Task: estimate the PBE+D3 result for Ag3Sn (space group P-6m2) (at 7.5 GPa).
Answer: volume per atom 17.9 Å3/atom
Measurements on Ag3Sn (Pmmn) at ambient pressure find a volume of 18.49 Å³/atom (diffraction).

Task: estimate the HSE06 hybrid DFT result for a sheet of Mo3S5Se.
Answer: calculated E<sub>g</sub> 2.31 eV

Task: estimate the r2SCAN meta-GGA result for trigonal TiMoCN (space group P3m1, No. 156).
Answer: near-Fermi-level density of states (DOS, window half-width ≈ 0.2 eV) 0.475 states/eV per atom and average Fermi velocity 3.204 10⁵ m/s

Q: What does r2SCAN meta-GGA give for WMo3S6Se2 (space group Pm) (remark: doubtful: it includes the strain energy of another functional's geometry)?
A: The formation energy per atom is -0.91 eV per atom.

Task: estimate the GGA-PBEsol result for trigonal Rb<sub>2</sub>CuAsCl<sub>6</sub> (space group P-3m1, No. 164).
Answer: mass density 3.416 g/cm3, ⟨d<sub>NN</sub>⟩ 2.700 Å, lattice constant a 7.037 Å, lattice parameter c 5.918 Å and mean distance between the arsenic site and the 6 closest atoms 2.493 Å

Task: estimate the PBE+D3(BJ) result for NiNb2S5 (space group Cmcm) (-2.25% biaxial strain in the (010) plane).
Answer: lattice constant a 3.275 Å, lattice parameter b 12.08 Å, lattice parameter c 14.69 Å, mass density 4.627 g/cm3, ⟨d<sub>NN</sub>⟩ 2.325 Å and shortest Nb–X distance (X in the first shell) 2.435 Å

Task: estimate the SevenNet-0 (machine-learned potential) result for CuAu-type PtNi.
Answer: volume per atom 13.4 Å3/atom

Task: estimate the r2SCAN meta-GGA result for monoclinic Cd<sub>2</sub>Sn<sub>2</sub>GeO<sub>8</sub> (space group C2/m, No. 12).
Answer: formation energy per atom -1.57 eV per atom

Task: estimate the GGA-PBE result for orthorhombic HfNiSi<sub>2</sub> (space group Pmma, No. 51).
Answer: mass density 7.989 g/cm3, ⟨d<sub>NN</sub>⟩ 2.451 Å, lattice constant a 7.157 Å, lattice parameter b 3.565 Å, lattice parameter c 4.779 Å and mean distance between the nickel site and the 6 closest atoms 2.464 Å

Q: What does PET-OMat-S (machine-learned potential) give for cubic GeFe<sub>2</sub>O<sub>4</sub> (space group Fd-3m, No. 227) (-0.75% (111) biaxial strain)?
A: The volume per atom is 11.0 Å3/atom.
Measurements on unstrained GeFe2O4 (Fd-3m) find a volume of 10.63 Å³/atom (diffraction).

Task: estimate the MACE-MPA-0 (machine-learned potential) result for trigonal ordered Ge<sub>0.375</sub>Si<sub>0.625</sub> (space group P3m1, No. 156) (-1% (0001) biaxial strain).
Answer: volume per atom 21.2 Å3/atom

Task: estimate the GGA-PBEsol result for 14H-SiC.
Answer: calculated E<sub>g</sub> 1.69 eV
As measured, SiC (6H, P63mc) has a band gap of 3.0 eV (300 K, indirect).

Q: What does GW (G₀W₀@PBE) give for rhombohedral ordered GaTe<sub>0.5</sub>Se<sub>0.5</sub> (space group R3m, No. 160) (+2% (0001) biaxial strain) (remark: doubtful: the step to a band edge, which was taken from another method's bands, may not hold here)?
A: The calculated E<sub>g</sub> is 0.00 eV.
Experiment gives GaTe0.5Se0.5 (alloy, monoclinic, C2/m) a band gap of 1.8 eV (nanostructure, photoluminescence).

Q: What does GGA-PBEsol give for B3Sb2As (space group Imm2) (+1.5% biaxial strain in the (001) plane) (remark: without LO-TO splitting)?
A: The maximum zone-center phonon frequency (no LO-TO splitting) is 651 cm-1.

Task: estimate the rev-vdW-DF2 result for hexagonal MoReS<sub>4</sub> (space group P-6m2, No. 187).
Answer: volume per atom 18.0 Å3/atom

Q: What does PET-OMat-S (machine-learned potential) give for monoclinic Co<sub>3</sub>NiSi<sub>4</sub> (space group P2<sub>1</sub>, No. 4) (ε<sub>biax</sub> = +4.5% in the (100) plane, all other strains zero)?
A: The E<sub>strained</sub> − E<sub>unstrained</sub> is 57.20 meV per atom and the avg. in-plane stress (+ = tension) is 16.08 GPa.

Q: What does GGA-PBEsol give for B2 PdIn?
A: The compression modulus is 137 GPa.

Task: estimate the GGA-PBEsol result for cubic Au<sub>3</sub>Al (space group Pm-3m, No. 221) (in the Au<sub>3</sub>Mg lattice).
Answer: compression modulus 139 GPa

Q: What does SCAN give for orthorhombic Mg<sub>3</sub>SSe<sub>2</sub> (space group Imm2, No. 44) (remark: doubtful: it includes the strain energy of another functional's geometry)?
A: The formation energy per atom is -1.51 eV per atom.

Task: estimate the EAM (force field) result for hexagonal close-packed Re (-0.75% (0001) biaxial strain) (remark: without LO-TO splitting).
Answer: maximum zone-center phonon frequency (no LO-TO splitting) 249 cm-1

Q: What does DFT-LDA give for alpha-MoO3 (space group Pnma) (+1.8% shear strain between [010] and [100])?
A: The average electron effective mass is 0.71 mₑ.

Task: estimate the rev-vdW-DF2 result for trigonal PtMoSe<sub>4</sub> (space group P3m1, No. 156).
Answer: volume per atom 21.4 Å3/atom

Q: What does r2SCAN+rVV10 give for galena (PbS)?
A: The Poisson's ratio from the Hill-averaged bulk and shear moduli is 0.272, the isotropic aggregate V<sub>P</sub> is 3.777 km/s, the aggregate shear-wave velocity V<sub>S</sub> is 2.115 km/s and the θ<sub>D</sub>^el is 236.3 K.
Experimentally, PbS (Fm-3m) has a Poisson's ratio of 0.28 (300 K, ultrasonic pulse-echo), a longitudinal speed of sound of 3460 m/s (NaCl type), a transverse speed of sound of 1900 m/s (300 K, ultrasonic pulse-echo) and a Debye temperature of 229 K (from elastic constants).

Q: What does GGA-PBEsol give for cubic RhCoAl<sub>2</sub> (space group Fm-3m, No. 225)?
A: The volume per atom is 12.4 Å3/atom.

Task: estimate the DFT-LDA result for Au.
Answer: near-Fermi-level density of states (DOS, window half-width ≈ 0.2 eV) 0.281 states/eV per atom, average Fermi velocity 13.47 10⁵ m/s, modulus of rigidity (Hill average) 26.93 GPa, isotropic Young's modulus in the Voigt–Reuss–Hill (VRH) scheme 77.22 GPa, C<sub>11</sub> 213.9 GPa and C<sub>12</sub> 184.2 GPa
Measurements on Au (Fm-3m) find a shear modulus of 27 GPa, a Young's modulus of 78 GPa (isotropic), a C11 of 186 GPa (fcc, single crystal, 298 K) and a C12 of 157 GPa (fcc).

Task: estimate the PET-OMat-S (machine-learned potential) result for rhombohedral ordered Ge<sub>0.3</sub>Si<sub>0.7</sub> (space group R3m, No. 160) (+1.5% (0001) biaxial strain).
Answer: E<sub>strained</sub> − E<sub>unstrained</sub> 5.515 meV per atom and avg. in-plane stress (+ = tension) 2.693 GPa

Task: estimate the GGA-PBEsol result for tetragonal FeCo<sub>2</sub>Pt<sub>3</sub>Ni<sub>2</sub> (space group P4mm, No. 99).
Answer: volume per atom 12.5 Å3/atom

Task: estimate the PET-OMat-S (machine-learned potential) result for monoclinic FeCo<sub>2</sub>NiB<sub>2</sub> (space group Cm, No. 8).
Answer: compression modulus 255 GPa

Q: What does GGA-PBEsol give for a sheet of CdI<sub>2</sub> (+4% in-plane biaxial strain) (remark: without LO-TO splitting)?
A: The maximum zone-center phonon frequency (no LO-TO splitting) is 134 cm-1.

Q: What does MACE-MPA-0 (machine-learned potential) give for monoclinic HfTaC<sub>2</sub> (space group Cm, No. 8) (-3% (001) biaxial strain)?
A: The volume per atom is 11.3 Å3/atom.

Q: What does GGA-PBE give for trigonal Cu<sub>2</sub>InGaO<sub>4</sub> (space group P-3m1, No. 164) (+1% (10-10) biaxial strain) (remark: doubtful: the gap is so narrow that the bands may be inverted)?
A: The harmonic average of the effective mass of holes over crystal directions is 3.640 mₑ.

Q: What does GGA-PBEsol give for lacunar spinel Mo<sub>4</sub>GaSe<sub>8</sub> (-0.8% (001) biaxial strain) (remark: doubtful: the smearing may have much effect on the result)?
A: The net spin moment is 0.06 μB/atom.